Simulation summary

## Ru3Sn7 in Im-3m
r²SCAN results
volume: 20.8 Å³ per atom
experimental value: volume 20.46 Å³/atom (293 K, diffraction)

## Cs2CdGe3S8 in P212121
PBEsol results
energy of formation: -0.71 eV per atom

## Fe2VSn in Fm-3m
PBEsol results
energy of formation: -0.07 eV per atom

## KIn(TeO3)2 in Pnma, geometry: r2SCAN
PBE0 results
computed least direct gap: 4.84 eV